Within r²SCAN, V4Rh4Zn3In (I4mm) is found to have a volume of 14.1 Å³ per atom. Ga2Al4P3Bi3 (P-4m2) was studied in PBEsol, where its elastic constant C44 equals 36.21 GPa, its Poisson's ratio (Hill average) equals 0.285, its longitudinal speed of sound in a polycrystal equals 4.328 km/s, its transverse speed of sound in a polycrystal equals 2.374 km/s and its elastic Debye temperature equals 267.7 K. Within HSE06, Pd3CuNi2In6 (R-3) is found to have a density of states within about 0.4 eV of the Fermi level of 0.346 states/eV per atom. Zn3S2Te (I-4m2) was studied in DD-RSH-CAM, where its calculated smallest direct gap equals 2.475 eV. Within HSE06, Ra3CaO4 (Cmmm) is found to have a volume of 21.0 Å³ per atom. Within HSE06, Ga7P5Sb2 (R3m) is found to have a mean electron mass of 0.13 electron masses. In experiments on MgS (Fm-3m), the volume is 17.61 Å³/atom (diffraction). zinc-blende MgS was studied in LDA, where its volume equals 22.4 Å³ per atom. Within rev-vdW-DF2, Ta4W4TiRu (P-1) is found to have a density of states within about 0.4 eV of the Fermi level of 0.657 states/eV per atom.